Computed values

HSE06 hybrid DFT predicts that triclinic magnesium platinum molybdenum oxide (Mg₈PtMo₁₅O₅₆) (space group P1) has a calculated density of 3.43 g/cm³.

HSE06 hybrid DFT predicts that orthorhombic Ta₃Co₃GaSiAs (space group C222₁) has a theoretical energy band gap of 1.34 eV.

r2SCAN meta-GGA predicts that the (0001) surface of hexagonal scandium nickel silicide (ScNi₄Si) (space group P6₃/mmc) (spin-restricted) has an E_surf of 1.92 J/m^2.

r2SCAN meta-GGA gives monoclinic KTa₈B₂Te₈ (space group Cm) an average surface energy γ_avg of the Wulff particle of 0.12 J/m^2, a Wulff area fraction of the main facet family of 41 %, a flatness of the crystal's equilibrium form of 1.58, an elongation ratio of the Wulff shape of 7.19 and an energy of formation of a 5 nm nanocrystal of -0.566 eV/atom.

r2SCAN meta-GGA predicts that rhombohedral ZnAl₁₂ intermetallic (space group R3̄) (slab: large) has an Ead of F using r²SCAN of -1.50 eV.

r2SCAN meta-GGA predicts that cubic calcium rhodium arsenide (Ca₄Rh₇As₆) (space group Im3̄m) has a mean atomic volume of 17.1 Å³/atom.

r2SCAN meta-GGA predicts that Sr3Sc2O6 (space group I4/mmm) has an enthalpy of formation of -3.37 eV/atom.

r2SCAN+rVV10 gives Ba3La5Ga12 (space group P-6m2) a largest atomic magnetic moment of 0.09 μ_B, a net magnetization of 0.03 T and a magnitude of the spin polarisation of the Fermi-level density of states of 2 %.

r2SCAN meta-GGA gives tetragonal lithium magnesium telluride (Li₆MgTe₄) (space group P4₂/nmc) an electron density-of-states effective mass of 0.74 m_0, a density of states effective mass of holes mdh of 2.74 m_0, a r²SCAN mean hole effective mass mh* of 1.00 m_0, a minimum interband spacing to the next-higher band over near-edge electron states of 0.00 eV, an effective electron mass mn* in the direction of lowest mass of 0.37 m_0 and an electron effective mass in the heaviest direction of 0.40 m_0.

r2SCAN meta-GGA gives a (101̄1)-oriented trigonal Na₃Ge₃TaSi₂O₁₄ surface (space group P321) an E_surf of 1.05 J/m^2.

the study of adsorption in HSE06+D4 (starting from r2SCAN's structures) gives the (110) surface of orthorhombic copper chromium hafnium sulfide (CuCrHfS₄) (space group Imma) (slab: large) an E_ads of CO (HSE06+D4) of -0.85 eV.

Experiment gives TiN (Fm-3m) a shear modulus of 173 GPa (Brillouin scattering) and a Young's modulus of 440 GPa. r2SCAN meta-GGA predicts that rock-salt TiN (space group Fm-3m) has a shear modulus μ of 203 GPa and an elastic modulus of 495 GPa.

r2SCAN meta-GGA predicts that orthorhombic YAu₃ intermetallic (space group Cmcm) has a shear modulus μ of 23 GPa and an elastic modulus of 64 GPa.

r2SCAN meta-GGA predicts that monoclinic Hf₅BN₃ (space group Cm) has a shear modulus μ of 140 GPa and an elastic modulus of 344 GPa.

r2SCAN meta-GGA predicts that DyGaO3 (space group Pnma) has a mean atomic volume of 11.0 Å³/atom.

r2SCAN meta-GGA gives LaTi3TaN5 (space group Pmmn) a calculated density of 7.83 g/cm³, an energy above the lowest-energy combination of other phases of 88 meV/atom, a cohesive energy per atom of 6.67 eV/atom and a density of states at the Fermi level of 0.31 per eV per atom.

r2SCANh predicts that triclinic Sr₁₆Bi₈Sc₆InRhO₄₈ (space group P1̄) has a theoretical energy band gap of 2.02 eV.

r2SCAN meta-GGA predicts that the (001) surface of tetragonal Gd₂RhAg intermetallic (space group P4/mmm) has an E_surf of 1.06 J/m^2.

HSE06 hybrid DFT predicts that monoclinic Sr₃ONF (space group P2₁/m) has an enthalpy of formation of -2.17 eV/atom.

HSE06 hybrid DFT predicts that orthorhombic Cs₃Rb(SO₄)Te (space group Pmc2₁) has a magnetic moment per atom of 0.00 μ_B/atom.

r2SCAN meta-GGA predicts that tetragonal Be₂CdGe₅As₂Te₂ (space group P4̄m2) has a magnetic moment per atom of 0.00 μ_B/atom.

r2SCAN meta-GGA predicts that trigonal La₂Te₃O₁₂ (space group P3̄m1) has a bulk modulus of 110 GPa.

In experiments on La2Ti2O7 (P21), the volume is 12.65 Å³/atom (diffraction). r2SCAN+U gives orthorhombic lanthanum dititanate (space group Cmc2₁) a mean atomic volume of 12.7 Å³/atom.

HSEsol predicts that HgTe2 (space group P3221) has a theoretical energy band gap of 1.39 eV.